Computed values

Task: estimate the r2SCAN+rVV10 result for LaZrSb in P4/nmm.
Answer: shear modulus G 38 GPa and tensile modulus 97 GPa

Task: estimate the DFT-r2SCAN result for RhSn2 in Cmce.
Answer: incompressibility 116 GPa

Task: estimate the DFT-r2SCAN result for Ta2N in P-31m.
Answer: formation energy per atom -1.0 eV atom⁻¹
Measurements on it find a formation enthalpy of -270.7 kJ/mol (298.15 K, combustion bomb calorimetry).

Q: What does DFT-r2SCAN give for alpha-Li2IrO3 in C2/m?
A: The theoretical density is 7.87 g cm⁻³, the E_compound − E_competing phases is -4 meV/atom and the E_coh is 4.69 eV atom⁻¹.

Q: What does DFT-PBE give for K2TlBi in Fm-3m?
A: The formation energy per atom is -0.2 eV atom⁻¹.

Q: What does r2SCAN+rVV10 give for RbTlPb2F6 in Pmc21?
A: The theoretical density is 7.13 g cm⁻³, the E_compound − E_competing phases is 17 meV/atom and the E_coh is 3.97 eV atom⁻¹.

Task: estimate the DFT-r2SCAN result for cubic spinel ZnAl2S4.
Answer: magnetic moment 0.0 μ_B/atom

Task: estimate the r2SCANh result for Ba2S2O7 in Pm.
Answer: formation energy per atom -2.5 eV atom⁻¹

Task: estimate the DFT-r2SCAN result for SrCaNb2O6 in Pmn21.
Answer: volume per atom 13 Å^3/atom

Task: estimate the r2SCAN+U+rVV10 result for LiMnGe2O6 in Cmce.
Answer: formation energy per atom -2.0 eV atom⁻¹

Q: What does DFT-HSE06 give for Li2Ca2MgO4 in R-3m?
A: The calculated lowest direct bandgap is 5.78 eV.

Q: What does DFT-HSE06 give for TlLuHgTe3 in Cmcm?
A: The calculated bandgap is 1.5 eV.